DFT results

compound, space group, case, method, result, observed
K3Cl2Br, P-3m1, "+2% biaxial strain in the (0001) plane, other dimensions held", DFT (PBE), me* 0.39 m₀, -
HgZnSe2, R3m, -, PET-OMat-S (machine-learned potential), lowest optical phonon frequency at Γ (imaginary shown as negative) 33.61 cm⁻¹, -
hexagonal GaP, -, shear strain of +1.8% between the [0001] and [11-20] directions, GFN1-xTB (tight binding), elastic strain energy 0.731 meV per atom; shear stress σs 0.583 GPa, -
AlYN2, "R-3m, no. 166", -, AM05, calculated energy gap 0.55 eV, -
Sn3TiS8, "R-3m, no. 166", +1% strain applied along the [11-20] axis, PET-MAD-S 1.6 (machine-learned potential), elastic strain energy 0.494 meV per atom; uniaxial stress (tension positive) 0.682 GPa, -
Cs2Te3, "Cmc21, no. 36", -, DFT-LDA, cell volume per atom 40.0 Å³ per atom, -
BiRu4P, "P4mm, no. 99", -, r2SCAN meta-GGA, ρ_calc 11.17 g/cm3; mean nearest-neighbour distance 2.387 Å; cell parameter a 3.866 Å; unit-cell parameter c 6.410 Å; average of the 9 shortest interatomic distances from the Bi site 2.806 Å, -
zinc blende GaSb, -, -, MS2, G_Hill 33.05 GPa; modulus of elasticity (Hill average) 82.58 GPa; C11 85.99 GPa; C12 39.39 GPa; C44 41.77 GPa, "shear modulus 34 GPa (polycrystal, 298 K), Young's modulus 76 GPa (cubic, 298 K), C11 89.7 GPa (single crystal, 298 K, adiabatic), C12 40.33 GPa (298 K, ultrasonic wave velocities), C44 43.22 GPa (zinc blende, single crystal, 296 K, ultrasound)"
CuPt-ordered Ga0.5Al0.5As, -, -, HSE06@PBE, calculated energy gap 1.38 eV, -
InS, -, "ultrathin sheet, cell parameters taken from InSe", PET-MAD-S 1.6 (machine-learned potential), lowest optical phonon frequency at Γ (imaginary shown as negative) 38.04 cm⁻¹, -
In2Ga2Se3Te, P3m1, -, HSE03, calculated lowest direct band-gap energy E_dir 0.493 eV, -
CdSn2O3, "Cmme, no. 67", cell parameters taken from Sn2ZnO3, rev-vdW-DF2, mean density of states in a window of roughly ±0.4 eV centred on EF 0.179 states/eV per atom, -
ordered Ga1.5Al0.5S3, "R3, no. 146", -, DFT (PBEsol), calculated energy gap 1.09 eV, -
PdTeSe, "P3m1, no. 156", -1% (11-20) biaxial strain, PBE+D3(BJ), cell volume per atom 21.3 Å³ per atom, -
NaAlSi, P4/nmm, -, DFT (PBEsol), cell volume per atom 20.5 Å³ per atom, volume 21.03 Å³/atom (diffraction)
alpha-cristobalite-like CO2, P41212, "-3.6% biaxial strain in the (001) plane, other dimensions held", DFT-LDA, one-third of the trace of the high-frequency dielectric tensor 3.359; long-wavelength index of refraction (isotropic average) 1.833; extraordinary minus ordinary refractive index 0.034, "unstrained CO2 (cubic): refractive index 1.4 (at 589 nm, solid CO2)"